DFT results

AlIn₂N₃ (space group P3m1), under biaxial strain of +1% in the (0001) plane
functional: PBEsol+D3
atomic volume: 14.0 Å³ per atom

stishovite (SiO₂), pressure: 9 GPa
functional: DFT-PBEsol
atomic volume: 7.6 Å³ per atom
measured: SiO2 (P42/mnm) at ambient pressure: volume = 7.75 Å³/atom (diffraction)

CrAuSe₂ (space group P3̄m1)
functional: MACE-MPA-0 (machine-learned potential)
atomic volume: 20.4 Å³ per atom

AlGa₆As₆Sb (space group Cm), pressure: 2 GPa
functional: PET-MAD-S 1.6 (machine-learned potential)
atomic volume: 23.0 Å³ per atom

TaLaMg₂O₆ (space group R3̄)
functional: DFT-PBEsol
atomic volume: 12.8 Å³ per atom

Pt₃YB (space group Pm3̄m)
functional: DFT (LDA)
atomic volume: 15.4 Å³ per atom

Bi2FeAlO6 (space group Pmm2), -1% biaxial strain in the (001) plane
functional: rev-vdW-DF2
remark: not the ground state
atomic volume: 12.7 Å³ per atom

MoVSiN (space group R3m), pressure: 1.5 GPa
functional: DFT-PBEsol
atomic volume: 11.4 Å³ per atom

Sn₅PbBa₄O₁₅ (space group P4/mmm), under biaxial strain of +2% in the (001) plane
functional: PET-OMAD-S (machine-learned potential)
atomic volume: 14.3 Å³ per atom

Sb₂S₃ (space group C2/m)
functional: DFT (LDA)
atomic volume: 22.9 Å³ per atom
measured: Sb2S3 (Pnma): volume = 24.38 Å³/atom (293 K, diffraction)

Al₆Co₂Rh (space group P4/mmm), pressure: 4 GPa
functional: PET-OMat-S (machine-learned potential)
atomic volume: 15.1 Å³ per atom

AlCuAgPt (space group Pmmm), under biaxial strain of -1% in the (001) plane
functional: PET-MAD-S 1.6 (machine-learned potential)
atomic volume: 14.3 Å³ per atom

HfZr2S6 (space group P-3m1), -4.5% biaxial strain in the (0001) plane
functional: DFT-PBEsol
atomic volume: 19.2 Å³ per atom

CdSiSeTe₂ (space group R3m)
functional: rVV10
atomic volume: 27.2 Å³ per atom

In4P2AsSb (space group Pmm2)
functional: SevenNet-l3i5 (machine-learned potential)
atomic volume: 29.6 Å³ per atom

Ga₂Tl₂SSe₃ (space group P3m1)
functional: PBE+D3(BJ)
atomic volume: 26.7 Å³ per atom